Calculated properties

According to LDA, tetragonal NbTaGe2 (P4/mmm, tetragonal) (remark: without LO-TO splitting) has a top zone-centre optical mode of 276 cm⁻¹.
According to MACE-MPA-0 (machine-learned potential), hexagonal sodium bismuthide (P63/mmc, hexagonal) (remark: without LO-TO splitting) has a top zone-centre optical mode of 176 cm⁻¹.
According to PBEsol, cubic PtIn4 (Im-3m, cubic) (remark: without LO-TO splitting) has a top zone-centre optical mode of 199 cm⁻¹.
According to PBEsol, half-Heusler TiCoSb (F-43m) (remark: without LO-TO splitting) has a top zone-centre optical mode of 265 cm⁻¹. Measurements on it find a highest zone-centre phonon of 264 cm⁻¹ (half-Heusler, 300 K, Raman spectroscopy).
According to r2SCAN, cubic CdHg3Se4 (P-43m, cubic) (-1.5% biaxial strain in the (001) plane, other dimensions held) (remark: without LO-TO splitting) has a top zone-centre optical mode of 186 cm⁻¹.
According to PBE, TaRe (Cmmm) (-0.5% uniaxial strain along [010]) (remark: without LO-TO splitting) has a top zone-centre optical mode of 201 cm⁻¹.
According to PET-OMat-S (machine-learned potential), rhombohedral Co3Cu3Al2 (R-3m, rhombohedral) (remark: without LO-TO splitting) has a top zone-centre optical mode of 320 cm⁻¹.
At the Stillinger-Weber (force field) level, tetragonal Cd4HgSe5 (I-4m2, tetragonal) (remark: without LO-TO splitting) shows a top zone-centre optical mode of 257 cm⁻¹.
According to PET-OMat-S (machine-learned potential), cubic NbN (niobium nitride) (Fm-3m, cubic) (at 9 GPa) (remark: without LO-TO splitting) has a top zone-centre optical mode of 378 cm⁻¹.
According to SevenNet-l3i5 (machine-learned potential), Pd3Ni3GeSi2 (P-6) (remark: without LO-TO splitting) has a top zone-centre optical mode of 350 cm⁻¹.
At the PBE level, a nanosheet of HfTaSe4 (remark: without LO-TO splitting) shows a top zone-centre optical mode of 240 cm⁻¹.
According to LDA, NaAlS2 (I41/amd) (remark: without LO-TO splitting) has a top zone-centre optical mode of 475 cm⁻¹.
According to MACE-MPA-0+D3(BJ) (machine-learned potential), hexagonal MgSe (magnesium selenide) (P63mc, hexagonal) (on the lattice of MgS) (remark: without LO-TO splitting) has a top zone-centre optical mode of 393 cm⁻¹.
At the PBEsol level, clausthalite (lead selenide) (+2% biaxial strain in the (001) plane, other dimensions held) (remark: without LO-TO splitting) shows a top zone-centre optical mode of 53 cm⁻¹. In experiments on unstrained PbSe (NaCl type, Fm-3m), the zone-centre TO phonon is 44 cm⁻¹ (77 K).
At the SevenNet-l3i5 (machine-learned potential) level, TiMoC (P3m1) (remark: without LO-TO splitting) shows a top zone-centre optical mode of 619 cm⁻¹.
According to PBE, trigonal Mg2Cd2Se3Te (P3m1, trigonal) (+2.4% biaxial strain in the (0001) plane) (remark: without LO-TO splitting) has a top zone-centre optical mode of 288 cm⁻¹.